First-principles data

| Compound | Symmetry | Case | Functional | Volume [Å^3/atom] | lab value |
|---|---|---|---|---|---|
| cristobalite-like BPO4 | - | at a pressure of 16 GPa | rVV10 | 8.8 | BPO4 (I-4) at ambient pressure: volume 10.38 Å³/atom (diffraction) |
| Ge3Si | P-4m2 | +4.5% uniaxial strain along [001] | Tersoff (force field) | 22.4 | - |